| compound | symmetry | case | theory | remark | result | experiment |
|---|---|---|---|---|---|---|
| Hf2VNiSi4 | Pm | - | PET-OMat-S (machine-learned potential) | - | formation enthalpy -0.41 eV per atom | - |
| SnAl2GeO6 | R3 | +2.4% biaxial strain in the (0001) plane | DFT (PBEsol) | - | atomic volume 10.6 A^3/atom | - |
| CaC2-type barium peroxide | - | - | MACE-MPA-0 (machine-learned potential) | - | atomic volume 17.4 A^3/atom | volume 16.33 Å³/atom (diffraction) |
| InGaN2 | P4/mmm | with the lattice vectors of InScN2 | DFT (PBEsol) | - | bulk elastic modulus 139 GPa | - |
| PdPBr | P2_12_12_1 | ε_biax = -0.5% in the (100) plane | DFT (PBE) | - | computed direct band gap 0.324 eV | - |
| BaSrFeBiO6 | F-43m | - | DFT (PBEsol) | not the ground state | magnetization M 0.30 Bohr magnetons per atom | - |
| CoCu | P6_3/mmc | ε_biax = +1.5% in the (0001) plane | AM05 | - | magnetization M 0.76 Bohr magnetons per atom | - |
| potassium hexafluorotitanate | P-3m1 | +4.5% [11-20]/[1-100] shear strain | DFT (PBEsol) | doubtful | effective mass of electrons 9.16 mₑ | - |
| InAlO3 | R32 | - | hybrid DFT (HSE06) | - | computed direct band gap 4.541 eV | - |
| WMoS4 | - | freestanding sheet | DFT (PBE) | - | ionization energy 5.81 eV | - |
| Fe2SbTe | P-6m2 | uniaxially strained by +1.6% along [0001] | DFT (PBEsol) | - | atomic volume 16.9 A^3/atom | - |
| Pb2TeS | Fmmm | under 4 GPa | DFT (PBEsol) | - | atomic volume 25.6 A^3/atom | - |
| Pb2SnTiO6 | P4/mmm | - | hybrid DFT (HSE06) | - | computed direct band gap 3.027 eV | - |
| cubic potassium niobate | - | ε_biax = -1% in the (001) plane | LAK | - | atomic volume 12.8 A^3/atom | unstrained KNbO3 (P4mm): volume 12.98 Å³/atom (diffraction) |
| FeCo7 | Fmmm | ε_biax = -2% in the (010) plane | EAM (force field) | - | strain energy per atom 3.847 meV/atom; mean in-plane stress σ_∥ (positive = tensile) -3.222 GPa | - |
| LaScSb2O6 | R3m | - | SevenNet-0+D3(BJ) (machine-learned potential) | - | polycrystalline shear modulus in the Voigt-Reuss-Hill approximation 13.05 GPa; E_VRH 36.50 GPa; Poisson's ratio (Voigt–Reuss–Hill average) 0.398; isotropic aggregate V_P 3.986 km s⁻¹; transverse wave speed c_T in a polycrystalline solid 1.640 km s⁻¹; Debye temperature Θ_D from the average sound velocity 211.2 K | - |
| manganese(II) bromide | C2/m | under 4.5 GPa | rev-vdW-DF2 | - | lattice constant a 6.398 Å; b-axis length 3.701 Å; lattice parameter c 5.810 Å; theoretical density 5.185 g/cm³; mean nearest-neighbour distance 2.619 Å; shortest Mn–neighbor distance in the first coordination shell 2.619 Å | MnBr2 (hexagonal, P-3m1) at ambient pressure: density 4.39 g/cm³ |
| Cu2In2SnSb | P-4m2 | - | RPBE | - | electronic density of states near the Fermi level (within about 0.2 eV) 0.330 states/eV per atom | - |
| AgSbSSe | R3m | - | MACE-MPA-0 (machine-learned potential) | without LO-TO splitting | highest-frequency Γ mode without LO–TO splitting 340 1/cm | - |
| Y2AlVO7 | Cm | - | SCAN | doubtful | hole effective mass (harmonic mean over directions) 5.990 mₑ | - |
| CdHgSSe | R3m | uniaxially strained by +1.6% along [0001] | HSEsol | - | computed direct band gap 0.639 eV | - |
| SnSi4Ge5 | I-4m2 | - | DFT (PBE) | doubtful: the gap is so narrow that the bands may be inverted | hole effective mass (harmonic mean over directions) 0.090 mₑ | - |
| CoAuSb4 | C2/m | - | vdW-DF2 | - | formation enthalpy 0.36 eV per atom | - |
| MgZn5O6 | R3 | - | PBE+D3(BJ) | - | effective mass of electrons 0.19 mₑ | - |